Calculated properties

half-Heusler TiPdGe, biaxial ε∥ = -0.75%, (110) plane by DFT (PBEsol) -> V/N 16.8 Å³ per atom; vs experiment: unstrained TiPdGe (P-62m): volume = 15.52 Å³/atom (293 K, diffraction)